Computed values

At the r²SCAN shifted to the HSE06 gap level, Li₂SiOS₂ (Cmc2₁) shows a long-wavelength index of refraction of 1.88, an electronic dielectric constant of 3.54, a refractive index at 589 nm of 1.92, a long-wavelength Δn of 0.172, an optical anisotropy Δn (589 nm) of 0.193 and an Abbe number (νd) of 31.
According to DFT (r2SCAN), Cu3Au-type ScPt₃ has an average volume per atom of 16 Å³/atom. When it is measured, the volume is 15.45 Å³/atom (diffraction).
At the r²SCAN+U level, RbPb2UBr8 (P2/m) shows a U–Br nearest-neighbor distance of 2.92 Å, a Pb–Br nearest-neighbor distance of 2.96 Å and a Rb–Br nearest-neighbor distance of 3.33 Å.
At the DFT (r2SCAN) level, Ti5BBi3 (P63/mcm) shows a partial DOS of Ti 3d states at EF per eV and Ti atom of 0.58, a partial DOS of B 2p states at EF per eV and B atom of 0.070, a partial DOS of Bi 6s states at EF per eV and Bi atom of 0.006 and a partial DOS of Bi 6p states at EF per eV and Bi atom of 0.037.
According to r²SCAN+rVV10, Tl₃NpSb₂Te₆ (C2/m) has an effective hole mass along a direction tilted 5° from the c axis of 0.61 m_e, a valence-band hole effective mass at an angle of 5° to the reciprocal axis a* of 0.86 m_e and an effective mass of holes in the b direction of 1.4 m_e.
At the DFT (r2SCAN) level, CoPtP (P4/nmm) shows a calculated bandgap of 0.0 eV.
At the DFT (r2SCAN) level, cuspidine-type Nd₄Al₂O₉ shows an effective mass of holes in the b direction of 4.1 m_e, a hole eff. mass (21° from [101]) of 8.0 m_e and a m*h (∥ [101̄]) of 11 m_e.
According to DFT (r2SCAN), La₅CuIn₄ (P4/mmm) has a La–Cu nearest-neighbor distance of 3.17 Å and a La–In nearest-neighbor distance of 3.43 Å.
According to r²SCAN+U, Ni₂FeV₃(PO₄)₆ (P1) has a K0 of 150 GPa.
According to r²SCAN+rVV10, KCeCuTe₄ (P4/nmm) has a Vzz(K) of 0.06 ×10²¹ V/m², a K-site field-gradient asymmetry parameter of 0.00, an absolute value of eQV_zz/h at the potassium nucleus of 0.088 MHz, a highest zero-field quadrupole resonance frequency of the K nuclei of 0.044 MHz, a Vzz(Cu) of 1.91 ×10²¹ V/m² and a Cu-site field-gradient asymmetry parameter of 0.00.
At the DFT (r2SCAN) level, Ca₂AuGe₂Si (Fmmm) shows an electronic density of states N(EF) with SO coupling of 0.15 per eV per atom.
At the r²SCAN+rVV10 level, ScSe₂S (Cmcm) shows a Bader volume averaged over Sc sites of 10.5 Å³, a Bader volume averaged over Se sites of 22.9 Å³ and a Bader volume averaged over S sites of 23.9 Å³.
At the DFT (r2SCAN) level, SrCaPt (Pnma) shows a Re(ε) at 633 nm of -8.8 and an Im(ε) at 633 nm of 12.
At the DFT (r2SCAN) level, WCo₃ (Pmmn) shows a Bader volume averaged over W sites of 13.7 Å³ and a Bader volume averaged over Co sites of 10.9 Å³.
At the DFT (r2SCAN) level, InHfNbO₆ (P3̄1c) shows a CBM effective mass of 0.98 m_e.
At the DFT (r2SCAN) level, Hf₆ZnSn₂ (P6̄2m) shows a colour parameter L* of 78, a colour parameter a* of -3, a colour coordinate b* of 8 and a C* of 9.